According to r2SCAN+rVV10, harmonic, Th2AsI2 (R-3m) has a lowest cell-doubling phonon frequency (r2SCAN, negative if imaginary) of 12 cm^-1, a frequency of the top phonon branch at Γ at the r2SCAN level, ignoring LO-TO splitting of 226 cm^-1, a r2SCAN frequency of the lowest optical mode at Γ (negative values denote imaginary frequencies) of 60 cm^-1, an average phonon frequency (r2SCAN) of 109 cm^-1, a DFT-r2SCAN zero point energy of 20.2 meV atom⁻¹ and a r2SCAN ratio of the top to the bottom of the first phonon gap (1 if gapless) of 1.31.

According to r2SCAN+rVV10, harmonic, Pb3SnTe4 (P4/mmm) has a lowest cell-doubling phonon frequency (r2SCAN, negative if imaginary) of -32 cm^-1, a frequency of the top phonon branch at Γ at the r2SCAN level, ignoring LO-TO splitting of 110 cm^-1, a r2SCAN frequency of the lowest optical mode at Γ (negative values denote imaginary frequencies) of -37 cm^-1, a phonon cutoff frequency from r2SCAN of 126 cm^-1 and a largest imaginary phonon frequency (r2SCAN, given as negative, 0 if none) of -37 cm^-1. In experiments on Sn0.25Pb0.75Te (alloy, Fm-3m), the highest zone-centre phonon is 35.7 cm⁻¹ (film, 300 K, infrared reflectivity).

According to r2SCAN+rVV10, harmonic, Hf3Se2 (I4/mmm) has a lowest cell-doubling phonon frequency (r2SCAN, negative if imaginary) of 25 cm^-1, a frequency of the top phonon branch at Γ at the r2SCAN level, ignoring LO-TO splitting of 197 cm^-1, a r2SCAN frequency of the lowest optical mode at Γ (negative values denote imaginary frequencies) of 73 cm^-1, an average phonon frequency (r2SCAN) of 142 cm^-1, a DFT-r2SCAN zero point energy of 26.5 meV atom⁻¹ and a r2SCAN ratio of the top to the bottom of the first phonon gap (1 if gapless) of 1.

At the r2SCAN+rVV10, harmonic level, alpha-vanadium pentoxide (Pmmn) shows a lowest cell-doubling phonon frequency (r2SCAN, negative if imaginary) of 46 cm^-1, a frequency of the top phonon branch at Γ at the r2SCAN level, ignoring LO-TO splitting of 1036 cm^-1, a r2SCAN frequency of the lowest optical mode at Γ (negative values denote imaginary frequencies) of 64 cm^-1, an average phonon frequency (r2SCAN) of 425 cm^-1, a DFT-r2SCAN zero point energy of 79.0 meV atom⁻¹ and a r2SCAN ratio of the top to the bottom of the first phonon gap (1 if gapless) of 1.08. In the lab, V2O5 (Pmmn) shows a highest zone-centre phonon of 992 cm⁻¹ (Raman spectroscopy).

According to r2SCAN+rVV10, harmonic, In3Te4 (R-3m) has a lowest cell-doubling phonon frequency (r2SCAN, negative if imaginary) of 11 cm^-1, a frequency of the top phonon branch at Γ at the r2SCAN level, ignoring LO-TO splitting of 158 cm^-1, a r2SCAN frequency of the lowest optical mode at Γ (negative values denote imaginary frequencies) of 21 cm^-1, an average phonon frequency (r2SCAN) of 93 cm^-1, a DFT-r2SCAN zero point energy of 17.2 meV atom⁻¹ and a r2SCAN ratio of the top to the bottom of the first phonon gap (1 if gapless) of 1.

According to r2SCAN+rVV10, harmonic, KAg2SbSe4 (Ama2) has a lowest cell-doubling phonon frequency (r2SCAN, negative if imaginary) of -25 cm^-1, a frequency of the top phonon branch at Γ at the r2SCAN level, ignoring LO-TO splitting of 248 cm^-1, a r2SCAN frequency of the lowest optical mode at Γ (negative values denote imaginary frequencies) of -20 cm^-1 and a phonon cutoff frequency from r2SCAN of 251 cm^-1.

According to r2SCAN+rVV10, harmonic, ZnSnSbAs (Cc) has a lowest cell-doubling phonon frequency (r2SCAN, negative if imaginary) of 41 cm^-1, a frequency of the top phonon branch at Γ at the r2SCAN level, ignoring LO-TO splitting of 237 cm^-1, a r2SCAN frequency of the lowest optical mode at Γ (negative values denote imaginary frequencies) of 54 cm^-1, an average phonon frequency (r2SCAN) of 143 cm^-1, a DFT-r2SCAN zero point energy of 26.6 meV atom⁻¹ and a r2SCAN ratio of the top to the bottom of the first phonon gap (1 if gapless) of 1.06.

According to r2SCAN+rVV10, harmonic, Li3Zn2Sn4 (P63/mmc) has a lowest cell-doubling phonon frequency (r2SCAN, negative if imaginary) of 16 cm^-1, a frequency of the top phonon branch at Γ at the r2SCAN level, ignoring LO-TO splitting of 295 cm^-1, a r2SCAN frequency of the lowest optical mode at Γ (negative values denote imaginary frequencies) of 29 cm^-1, an average phonon frequency (r2SCAN) of 163 cm^-1, a DFT-r2SCAN zero point energy of 30.2 meV atom⁻¹ and a r2SCAN ratio of the top to the bottom of the first phonon gap (1 if gapless) of 1.14.

According to r2SCAN+rVV10, harmonic, PbHo5Te4 (I4/m) has a lowest cell-doubling phonon frequency (r2SCAN, negative if imaginary) of 30 cm^-1, a frequency of the top phonon branch at Γ at the r2SCAN level, ignoring LO-TO splitting of 151 cm^-1, a r2SCAN frequency of the lowest optical mode at Γ (negative values denote imaginary frequencies) of 44 cm^-1, an average phonon frequency (r2SCAN) of 99 cm^-1, a DFT-r2SCAN zero point energy of 18.5 meV atom⁻¹ and a r2SCAN ratio of the top to the bottom of the first phonon gap (1 if gapless) of 1.

According to r2SCAN+rVV10, harmonic, Sc5GeTe5 (C2/m) has a lowest cell-doubling phonon frequency (r2SCAN, negative if imaginary) of 43 cm^-1, a frequency of the top phonon branch at Γ at the r2SCAN level, ignoring LO-TO splitting of 237 cm^-1, a r2SCAN frequency of the lowest optical mode at Γ (negative values denote imaginary frequencies) of 59 cm^-1, an average phonon frequency (r2SCAN) of 147 cm^-1, a DFT-r2SCAN zero point energy of 27.4 meV atom⁻¹ and a r2SCAN ratio of the top to the bottom of the first phonon gap (1 if gapless) of 1.

At the r2SCAN+rVV10, harmonic level, defect chalcopyrite zinc gallium telluride (I-4) shows a lowest cell-doubling phonon frequency (r2SCAN, negative if imaginary) of 34 cm^-1, a frequency of the top phonon branch at Γ at the r2SCAN level, ignoring LO-TO splitting of 217 cm^-1, a r2SCAN frequency of the lowest optical mode at Γ (negative values denote imaginary frequencies) of 61 cm^-1, an average phonon frequency (r2SCAN) of 129 cm^-1, a DFT-r2SCAN zero point energy of 23.9 meV atom⁻¹ and a r2SCAN ratio of the top to the bottom of the first phonon gap (1 if gapless) of 1.13.

At the r2SCAN+rVV10, harmonic level, LiYPtSn (F-43m) shows a lowest cell-doubling phonon frequency (r2SCAN, negative if imaginary) of 68 cm^-1, a frequency of the top phonon branch at Γ at the r2SCAN level, ignoring LO-TO splitting of 330 cm^-1, a r2SCAN frequency of the lowest optical mode at Γ (negative values denote imaginary frequencies) of 117 cm^-1, an average phonon frequency (r2SCAN) of 175 cm^-1, a DFT-r2SCAN zero point energy of 32.6 meV atom⁻¹ and a r2SCAN ratio of the top to the bottom of the first phonon gap (1 if gapless) of 1.11.

According to r2SCAN+rVV10, harmonic, Y5SbTe4 (I4/mmm) has a lowest cell-doubling phonon frequency (r2SCAN, negative if imaginary) of 18 cm^-1, a frequency of the top phonon branch at Γ at the r2SCAN level, ignoring LO-TO splitting of 200 cm^-1, a r2SCAN frequency of the lowest optical mode at Γ (negative values denote imaginary frequencies) of 33 cm^-1, an average phonon frequency (r2SCAN) of 116 cm^-1, a DFT-r2SCAN zero point energy of 21.5 meV atom⁻¹ and a r2SCAN ratio of the top to the bottom of the first phonon gap (1 if gapless) of 1.

According to r2SCAN+rVV10, harmonic, SrPtIn (Pnma) has a lowest cell-doubling phonon frequency (r2SCAN, negative if imaginary) of 34 cm^-1, a frequency of the top phonon branch at Γ at the r2SCAN level, ignoring LO-TO splitting of 158 cm^-1, a r2SCAN frequency of the lowest optical mode at Γ (negative values denote imaginary frequencies) of 52 cm^-1, an average phonon frequency (r2SCAN) of 103 cm^-1, a DFT-r2SCAN zero point energy of 19.1 meV atom⁻¹ and a first phonon bandgap edge ratio f_upper/f_lower from vdW-corrected r2SCAN (1 when no gap exists) of 1.

At the r2SCAN+rVV10, harmonic level, olivine-type Mg2GeS4 shows a lowest cell-doubling phonon frequency (r2SCAN, negative if imaginary) of 40 cm^-1, a frequency of the top phonon branch at Γ at the r2SCAN level, ignoring LO-TO splitting of 433 cm^-1, a r2SCAN frequency of the lowest optical mode at Γ (negative values denote imaginary frequencies) of 63 cm^-1, an average phonon frequency (r2SCAN) of 239 cm^-1, a DFT-r2SCAN zero point energy of 44.5 meV atom⁻¹ and a r2SCAN ratio of the top to the bottom of the first phonon gap (1 if gapless) of 1.06.

According to r2SCAN+rVV10, harmonic, K2ZnTe2 (Ibam) has a lowest cell-doubling phonon frequency (r2SCAN, negative if imaginary) of 17 cm^-1, a frequency of the top phonon branch at Γ at the r2SCAN level, ignoring LO-TO splitting of 190 cm^-1, a r2SCAN frequency of the lowest optical mode at Γ (negative values denote imaginary frequencies) of 50 cm^-1, an average phonon frequency (r2SCAN) of 103 cm^-1, a DFT-r2SCAN zero point energy of 19.1 meV atom⁻¹ and a r2SCAN ratio of the top to the bottom of the first phonon gap (1 if gapless) of 1.